DFT results

| Formula | Symmetry | experiment | Method | Lattice constant a [Å] | Mass density [g/cm^3] | Nearest-neighbor distance averaged over all atoms [Å] |
|---|---|---|---|---|---|---|
| Li-Ag-Sn compound Li2AgSn | F-43m | a = 6.552 Å (Li2EX series) | DFT (PBEsol) | 6.481 | 5.867 | 2.806 |